Experimentally, AgAlO2 (P63/mmc) has a volume of 11.09 Å³/atom (diffraction).
Q: What does r²SCAN give for 2H delafossite silver aluminate?
A: The volume per atom is 11.0 Å³ per atom.

Task: estimate the r²SCAN result for Y2NiIr in Fm-3m.
Answer: volume per atom 19.6 Å³ per atom

In experiments on InGaO3 (P63/mmc), the volume is 11.42 Å³/atom (diffraction).
Q: What does r²SCAN give for InGaO3 II?
A: The volume per atom is 11.5 Å³ per atom.

Q: What does r2SCAN+rVV10 give for CsNb3Sb3 in P-3m1?
A: The volume per atom is 27.1 Å³ per atom.